DFT results

When CaTe2 [Pa-3] is calculated with hybrid DFT (HSE06), the computed smallest direct gap is 2.64 eV.

When Sr3Co2O5Cl2 [I4/mmm] is calculated with DFT (r2SCAN), the computed smallest direct gap is 0.42 eV.

We ran hybrid DFT (HSE06) on KYCd2Te4 [P-3m1] and found that its computed smallest direct gap is 1.97 eV.

We ran r2SCAN+D4 on BiXeF7 [P1] and found that its computed smallest direct gap is 3.05 eV.

We ran hybrid DFT (HSE06) on MgBe4CdAs4 [R3m] and found that its computed smallest direct gap is 1.67 eV and its theoretical density is 4.77 g/cm^3.

We ran hybrid DFT (HSE06) on barium selenite (BaSeO3) [P2_1/m] and found that its computed smallest direct gap is 5.28 eV.

When MoSCl [F-43m] is calculated with optB88-vdW, the computed smallest direct gap is 0.85 eV.

When CsSrBi [P-62m] is calculated with hybrid DFT (HSE06), the computed smallest direct gap is 0.15 eV.

We ran hybrid DFT (HSE06) on In4SbP3 [P-4m2] and found that its computed smallest direct gap is 0.49 eV.

When Hf2Se3S [P-3m1] is calculated with hybrid DFT (HSE06), the computed smallest direct gap is 1.36 eV. Experimentally, Hf2Se3S (alloy, P-3m1) has a band gap of 1.35 eV (300 K, optical absorption edge).

We ran hybrid DFT (HSE06) on Rb3AuHg2Pb2 [C2/m] and found that its computed smallest direct gap is 0.36 eV.

When RbZn4P3 [P4/mmm] is calculated with DFT (PBE), the computed smallest direct gap is 0.17 eV.